Calculations on Hf12Te3S (P1) (+2.4% biaxial strain in the (001) plane) with CHGNet 0.3.0 (machine-learned potential) yield an energy relative to the unstrained cell of 9.857 meV/atom and a mean in-plane stress, positive in tension of 3.021 GPa. Calculations on L21 Cu2MnSn (moments at tetrahedral angles) with LDA yield a largest spin moment on one atom of 3.273 μB. In the lab, Cu2MnSn (Heusler, Fm-3m) shows an ordered moment of 4.1 μB (for Mn). With r²SCAN, we obtain for MnPtNiGa (F-43m) (at a pressure of 12 GPa) a density of states within about 0.2 eV of the Fermi level of 0.556 states/eV per atom, a mean Fermi velocity of 5.312 10⁵ m/s, a spin polarisation near the Fermi level of -39.31 % and a largest spin moment on one atom of 3.770 μB. With rVV10, we obtain for C7H7NO3Se (P-1) a bulk modulus of 17 GPa. With HSE, we obtain for LuCuO2 (R-3m) a calculated smallest direct gap of 4.121 eV. With N12, we obtain for ordered Al0.25In0.75N (Amm2) a mean electron effective mass of 0.11 electron masses. Calculations on BaGdO6I (P312) with GGA-PBEsol yield a formation energy of -2.0 eV per atom. With TASK, we obtain for Al2SbP (I-42d) (at 2 GPa) a median energy of the optical transitions of 5.507 eV. Calculations on ordered Hg0.6Zn0.4Te (R3m) with Stillinger-Weber (force field) yield a lowest optical phonon at the zone centre (negative if imaginary) of 22.94 cm⁻¹. Calculations on CaIrO3 (calcium iridate) (P6322) (at a pressure of 6 GPa) with HSE yield a calculated band gap of 0.0 eV. Experiment gives CaIrO3 (post-perovskite, Cmcm) at ambient pressure a band gap of 0.34 eV (resistivity). With r²SCAN, we obtain for Rh3Pt2 (R-3m) a density of states within about 0.2 eV of the Fermi level of 1.415 states/eV per atom. Calculations on ordered Sn0.1Ge0.3Si0.6 (Imm2) (+1.5% shear, axes [001] and [010]) with optPBE-vdW yield an energy relative to the unstrained cell of 0.956 meV/atom and a shear stress of 0.890 GPa. With vdW-DF-cx, we obtain for In2Ge (Fm-3m) (remark: without LO-TO splitting) a highest zone-center phonon frequency of 104 cm⁻¹. With r²SCAN, we obtain for Fe6GaTl (P4/mmm) a density of states within about 0.2 eV of the Fermi level of 0.542 states/eV per atom, a spin polarisation near the Fermi level of -35.81 %, a largest spin moment on one atom of 2.727 μB and an orbital moment of the most magnetic element of 0.061 μB. With optB88-vdW, we obtain for CaLu3Se4 (Cmmm) an elastic Debye temperature of 253.4 K. With r²SCAN, we obtain for W2B3 (Imm2) a volume of 10 Å³ per atom. With LDA, we obtain for Ni2Cu4Al (R3m) a net magnetic moment of 0.0 μB per atom. With DD-RSH-CAM, we obtain for MgAt2 (P-3m1) a calculated smallest direct gap of 3.821 eV. Calculations on Nb10V (C2/m) with MACE-MPA-0 (machine-learned potential) (remark: doubtful: it relaxed to a cell whose proportions differ from the given one's by over 8%) yield a volume of 18 Å³ per atom. With r²SCAN, we obtain for ZrCu6Al (P4/mmm) a volume of 13 Å³ per atom. With MACE-MPA-0 (machine-learned potential), we obtain for Sr2CuPBi (P21/m) a volume of 31 Å³ per atom. With BEEF-vdW, we obtain for Pb3Zn4Te7 (Cm) (remark: doubtful: it includes the strain energy of another functional's geometry) a formation energy of -0.3 eV per atom. Calculations on MgPb3Se4 (P-43m) with r²SCAN yield a mean electron effective mass of 0.54 electron masses. With PBEsol+D3(BJ), we obtain for ordered CdSe0.5Te0.5 (P-4m2) (+3% axial strain in the [100] direction) a mean electron effective mass of 0.05 electron masses.